CeTa3O9 (C2/m): theory against experiment

Volume. Calculations give 12.04 Å³/atom with r²SCAN+U. Measurements give 12.00 Å³/atom (diffraction).